First-principles data

At the HSE06 hybrid DFT level, cubic NiAlGe (space group F-43m, No. 216) (external pressure of 16 GPa) shows a computed band gap of 0.00 eV.
At the HSE06 hybrid DFT level, orthorhombic Mg2GaSi (space group Amm2, No. 38) (ε = -2.25% along [100], all other strain components zero) (remark: without LO-TO splitting) shows a maximum zone-center phonon frequency (no LO-TO splitting) of 353 cm⁻¹.
At the optPBE-vdW level, trigonal ordered Sn0.25Ge0.625Si0.125 (space group P3m1, No. 156) (under uniaxial strain of +3% in the [0001] direction) shows a wavenumber of the lowest-lying optical phonon at the Brillouin zone centre (negative if imaginary) of 42.49 cm⁻¹.
At the DFT-LDA level, trigonal Zn4SSeTe2 (space group P3m1, No. 156) shows an effective mass of electrons of 0.08 m₀.
At the r2SCAN meta-GGA level, rhombohedral TiSHI (space group R3m, No. 160) shows a hole effective mass mh* harmonically averaged over directions of 1.238 m₀.
According to WC, rhombohedral ordered LuTe0.5S0.5 (space group R3m, No. 160) has an average Fermi velocity of 3.383 10⁵ m/s.
At the DFT (PBEsol) level, RbLiMg3O4 (space group Cm) (on the lattice of RbLiCd3O4) shows a wavenumber of the lowest-lying optical phonon at the Brillouin zone centre (negative if imaginary) of 57.61 cm⁻¹.
At the r²SCANh level, orthorhombic ordered Sn0.5Si0.5O2 (space group Cmmm, No. 65) shows a computed band gap of 3.94 eV.
At the r2SCAN meta-GGA level, NaGaGeSe4 (space group I-4) shows an ε∞ (isotropic average) of 5.352, an orientationally averaged refractive index in the long-wavelength limit of 2.313 and a birefringence (ne − no) of -0.017.
According to PET-OMat-S+D3(BJ) (machine-learned potential), inverse perovskite Ca3SnO (+1.5% (110) biaxial strain) has a volume of 22.4 Å³/atom. As measured, unstrained Ca3SnO (Pm-3m) has a volume of 22.59 Å³/atom (diffraction).
At the HSE06 hybrid DFT level, scheelite-type ScVO4 (space group I41/a) shows a computed band gap of 3.98 eV. Measurements on ScVO4 (I41/amd) find an optical gap of 3.49 eV (77 K, lowest band of the luminescence excitation spectrum).
According to PET-OMat-S+D3(BJ) (machine-learned potential), monoclinic KInS (space group P21/m, No. 11) (remark: without LO-TO splitting) has a maximum zone-center phonon frequency (no LO-TO splitting) of 219 cm⁻¹.
At the DFT (PBEsol) level, orthorhombic Rh2PtCu3 (space group Amm2, No. 38) (strained +2.25% in shear between [100] and [010]) shows an electronic DOS in a window of about ±0.2 eV centered on the Fermi energy of 1.165 states/eV per atom, an energy relative to the unstrained structure of 2.122 meV atom⁻¹ and a shearing stress of 2.392 GPa.
At the HSE06 hybrid DFT level, rhombohedral MgCd2Zn2O5 (space group R3m, No. 160) shows a computed band gap of 1.78 eV.
According to PET-OMat-S (machine-learned potential), hexagonal Mo2Pt3Ni (space group P-6m2, No. 187) has a volume of 14.8 Å³/atom.
At the r2SCAN meta-GGA level, IrO2 (space group P42/mnm) (+3.38% shear strain between [100] and [001]) (remark: without LO-TO splitting) shows a maximum zone-center phonon frequency (no LO-TO splitting) of 754 cm⁻¹. When unstrained IrO2 (rutile, P42/mnm) is measured, the highest zone-centre phonon is 752 cm⁻¹ (A1g, highest of Raman-active modes only, Raman scattering).
According to r2SCAN meta-GGA, Mn2GeTe4 (space group I-42m) (remark: doubtful: it relaxed to a cell whose proportions differ from the given one's by over 8%) has a wavenumber of the lowest-lying optical phonon at the Brillouin zone centre (negative if imaginary) of 45.23 cm⁻¹.
At the GFN1-xTB (tight binding) level, GeSi11 (space group Pmm2) shows a volume of 22.2 Å³/atom.
According to r2SCAN meta-GGA, ScZn2Ge (space group P4/mmm) has a bulk resistivity at room temperature of 10.0 μΩ cm.
At the rVV10 level, PbZnSSe (space group P63mc) shows a hole effective mass mh* harmonically averaged over directions of 0.483 m₀, a G_VRH of 14.28 GPa, a Young's modulus (Voigt–Reuss–Hill average) of 38.28 GPa, a C11 of 71.28 GPa and a C12 of 33.38 GPa.
According to r2SCAN meta-GGA, trigonal GeHf2Te3 (space group P-3m1, No. 164) has a ΔEf of -0.25 eV atom⁻¹.
At the r²SCANh level, monoclinic CuAgGeS2Te (space group Cm, No. 8) (+3% biaxial (010) strain at constant perpendicular cell length) shows a computed band gap of 1.01 eV.
At the HSE06+D3(BJ) level, trigonal W3MoS2Se6 (space group P3m1, No. 156) shows a computed lowest direct bandgap of 1.270 eV.
At the optB86b-vdW level, orthorhombic ordered Bi2Te1.5S1.5 (space group Pmn21, No. 31) (remark: doubtful: it includes the strain energy of another functional's geometry) shows a mixing energy relative to Bi2S3 and Bi2Te3 in the Pnma structure of 55.35 meV atom⁻¹.